| Formula | Space group | System | Theory | Remark | Result | experiment |
|---|---|---|---|---|---|---|
| BaSr3Cl4Br4 | I4mm | - | PET-OMAD-S (machine-learned potential) | - | volume 31 Å³ per atom | - |
| Cu₂AgMg₃ | P-3m1 | - | PBEsol | - | bulk modulus 75 GPa | - |
| Hf₂FeLiO₆ | R3 | fixed LiFeTi₂O₆ cell | Hartree-Fock | - | magnetic moment 0.5 μB per atom | - |
| InSiO3 | P-31m | - | HSE06 | - | lattice constant a 5.196 Å; lattice constant c 5.766 Å; density 4.702 g/cm³; mean distance to the nearest neighbour 1.761 Å | - |
| Sn₃AsO₄F₃ | R3 | - | r2SCAN | - | density 4.537 g/cm³; mean distance to the nearest neighbour 1.901 Å; lattice constant a 12.15 Å; lattice constant c 4.744 Å | - |
| BaNb2O6 | C2/m | - | LDA | doubtful: it includes the strain energy of another functional's geometry | formation energy -3.2 eV per atom | - |
| BiAlZn₂O₆ | R3 | - | PBEsol | - | elastic Debye temperature 392.3 K | - |
| Mg4ZnCdSe6 | C2/m | - | PBEsol | without LO-TO splitting | highest zone-center phonon 316 cm⁻¹ | - |
| Rb₄CsI₂Cl₃ | Immm | - | LDA | - | electron effective mass 0.34 electron masses | - |
| TlMgRhI6 | P312 | - | revPBE0 | - | lowest optical phonon at the zone centre (negative if imaginary) 15.67 cm⁻¹ | - |
| TiCo5 | Cmmm | on the lattice of TiIr5 | PBEsol | doubtful; without LO-TO splitting | highest zone-center phonon 176 cm⁻¹ | - |
| Zn₃Hg₂S₃Te₂ | R3m | - | r2SCAN | - | density 6.177 g/cm³; mean distance to the nearest neighbour 2.452 Å; lattice constant a 4.139 Å; lattice constant c 51.57 Å; mean distance from the Hg site to its 4 nearest neighbours 2.665 Å | - |
| VWN | P31m | - | PBEsol | - | formation energy -0.7 eV per atom | - |
| CdNi2Ga | P4/mmm | - | HSE06 | - | formation energy -0.3 eV per atom | - |
| MoSi | P4/nmm | fixed MoAl cell | r2SCAN | - | density of states within about 0.2 eV of the Fermi level 0.304 states/eV per atom; mean Fermi velocity 4.029 10⁵ m/s | - |
| zircon-type hafnium silicate | - | -1% isotropic strain within the (100) plane | r2SCAN+SOC | - | volume 11 Å³ per atom | unstrained HfSiO4 (I41/amd): volume 10.73 Å³/atom (diffraction) |
| CuAg7S4 | Cm | - | r2SCAN+D3(BJ) | doubtful: the cell and its end members may not have kept one structure | energy of mixing from Cu2S and Ag2S in the C2/m structure -9.970 meV/atom | - |
| Ni₂LaCaSi₄ | Amm2 | at 6 GPa | r2SCAN | - | lattice constant a 3.949 Å; lattice constant b 4.067 Å; lattice constant c 16.46 Å; density 5.134 g/cm³; mean distance to the nearest neighbour 2.475 Å; shortest distance from Si to its first shell of neighbours 2.244 Å | - |
| CuInSn | P4/nmm | - | r2SCAN | - | density of states within about 0.2 eV of the Fermi level 0.384 states/eV per atom; Drude plasma energy (mean over directions) 7.253 eV; Drude plasma energy (in the basal plane) 7.388 eV; Drude plasma energy (along c) 6.974 eV; resistivity times mean free path, ρλ (mean over directions) 10.64 10⁻¹⁶ Ω m²; resistivity times mean free path, ρλ (in the basal plane) 10.28 10⁻¹⁶ Ω m² | - |
| Hg₂Pb₂Se₃Te | R3m | - | PBEsol | - | formation energy -0.2 eV per atom | - |
| SnPbSSe | R3m | - | CHGNet 0.3.0 (machine-learned potential) | - | volume 27 Å³ per atom | - |
| Te₄As₃PI₄ | P3m1 | - | ωB97X | - | theoretical smallest direct gap 4.872 eV | - |
| RuFrF₆ | R-3 | - | HISS | doubtful | hole mass (harmonic mean over directions) 9.177 m_e | - |
| Cu2ZnSiSSe3 | Cm | +0.8% biaxial strain in the (001) plane | PBEsol | - | energy relative to the unstrained cell 0.690 meV/atom; mean in-plane stress, positive in tension 0.691 GPa | - |